Simulation summary

Task: estimate the MACE-MPA-0 (machine-learned potential) result for beta-lithium sulfate(001) (8.0 Å thin film).
Answer: surface energy 0.3 J/m2

Task: estimate the PW91 result for the (001) surface of ZnWO4 (P2/c) (10.0 Å film).
Answer: calculated lowest direct bandgap 3.384 eV

Task: estimate the MACE-MPA-0 (machine-learned potential) result for the neutral selenium vacancy (V_Se) (next to 3 Bi and 3 In) in a sheet of BiInSe3 (35-atom supercell, referenced to the pure elements).
Answer: E_form 1.5 eV

Q: What does SevenNet-l3i5 (machine-learned potential) give for neutral hydrogen in an interstitial position (H_i) in GaInN2 (#156) (36-atom supercell, referenced to the pure elements)?
A: The E_form is 0.3 eV.

Task: estimate the r²SCAN+D4+SOC result for a 2D sheet of PbFCl-type SrFI (2-layer).
Answer: conduction-band effective mass 0.41 mₑ

Q: What does HSE06 give for Li3Al2GaO6 (#12)?
A: The calculated electronic band gap is 7.1 eV.

Task: estimate the PBE result for a 2D sheet of 1T-platinum diselenide (#164) (1 ML).
Answer: conduction band minimum below the vacuum level 4.2 eV

Q: What does PBEsol give for Zn4Se3S (#215)?
A: The average volume per atom is 22 Å3/atom.

Experimentally, bulk MgGeO3 (Pbca) has an optical gap of 5.68 eV (polycrystal, 295 K, diffuse reflectance).
Task: estimate the LDA result for magnesium metagermanate(001) (#12) (18.7 Å thin film).
Answer: calculated lowest direct bandgap 2.488 eV

Task: estimate the PBEsol result for SiGeO4 (#173).
Answer: calculated electronic band gap 4.3 eV

Task: estimate the PBEsol result for a neutral platinum antisite on the indium site (Pt_In) (7-fold site) in Pt3In7 (#229) (40-atom host supercell, In-rich regime).
Answer: E_form 2.5 eV

Experiment gives the (110) surface of Nb (Im-3m) a work function of 4.63 eV ((110) face).
Q: What does PBEsol give for niobium(110) (4.6 Å thin film)?
A: The E_vac − E_F is 4.5 eV.

Task: estimate the PBEsol result for LiZn(110) (#221) (4.3 Å thin film).
Answer: surface energy 0.6 J/m2

Q: What does PBE+D3 give for sulfur-site phosphorus (P_S) (site 3 of 3) in Sn2S3Se (#156) (on 1 of 12 sublattice sites) (remark: doubtful: it includes the strain energy of another functional's geometry)?
A: The substitutional energy is 1.9 eV.

Q: What does PBE give for the (11-20) surface of TaNbC2 (R-3m) (9.5 Å film)?
A: The avg. NN distance r_NN is 2.169 Å, the film thickness t from the outermost nuclear positions is 7.936 Å and the minimum distance between any two atoms is 2.091 Å.

Task: estimate the PBE result for Zn substituting for Si (next to 2 Si, 2 Ti and 3 Zr) in Zr2TiPtSi4 (Pm) (25% Zn).
Answer: average DOS within approximately ±0.4 eV of the Fermi level 0.473 states/eV per atom

Q: What does LDA give for a sheet of MoSTe (Cm) (1 layer) (remark: doubtful)?
A: The ionization energy is 5.2 eV.

Q: What does rVV10 give for chromium-site lead (Pb_Cr) in WCr2P3 (#187) (on 1 of 8 sublattice sites)?
A: The average DOS within approximately ±0.4 eV of the Fermi level is 0.605 states/eV per atom.

Task: estimate the HSE06@PBE result for In2GaAlO6 (#187).
Answer: calculated largest spacing between adjacent energy levels near the Fermi level 3.480 eV and calculated energy separation between the highest filled and lowest empty states 3.480 eV

Q: What does HSE06 give for In2AlAs2Sb(010) (#44) (8.7 Å thin film)?
A: The calculated electronic band gap is 1.3 eV.

In experiments on bulk C (diamond), the band gap is 5.47 eV (near room temperature).
Task: estimate the SCC-DFTB+LJ (tight binding) result for BC8 carbon(001) (film thickness: 4.5 Å, termination: H).
Answer: calculated electronic band gap 7.0 eV

Q: What does PBEsol give for hexagonal Sc3In (#194) (remark: doubtful)?
A: The average DOS within approximately ±0.4 eV of the Fermi level is 1.402 states/eV per atom.

Q: What does PBE give for beta1-NiZn(110) (5.8 Å thin film)?
A: The surface energy is 1.6 J/m2.

Task: estimate the r2SCAN result for Na2MnCl4(010) (#55) (17.6 Å thin film) (remark: doubtful: it includes the strain energy of another functional's geometry).
Answer: surface energy 0.3 J/m2